Formula	Symmetry	Case	Functional	Remark	E_vac − E_CBM [eV]	lab value
monoclinic AlNbO4	-	(001) face, 12.3-Å-thick slab	HSE06@PBE	-	2.80	-
α-cristobalite SiO2	-	(001) face, 8.8-Å-thick slab	PBEsol	-	4.45	SiO2 (amorphous): electron affinity = 0.9 eV (300 K, approximate)
α-SnS	Pnma	(010) surface, 4.0 Å film	PBEsol	-	3.98	SnS (Pnma): electron affinity = 3.65 eV (single crystal, 300 K, XPS and IPES)
MgGeO3	C2/m, no. 12	(001) face, 18.7-Å-thick slab	LDA	-	4.20	-
SiSn	Cm, no. 8	(010) face, H-capped slab of thickness 8.4 Å	PBE	-	3.57	-
zinc-blende CdS	F-43m, no. 216	(110) face, 18.8-Å-thick slab	SCAN	-	4.62	CdS (P63mc): electron affinity = 4.8 eV (single crystal, photoemission)
GaP	-	(110) face, 13.5-Å-thick slab	r2SCAN	-	4.36	electron affinity = 3.74 eV ((110) face, photoemission ionisation energy less the band gap)
Sb2Se2Te	R3m, no. 160	two-dimensional structure, 1L	LDA	doubtful	4.51	-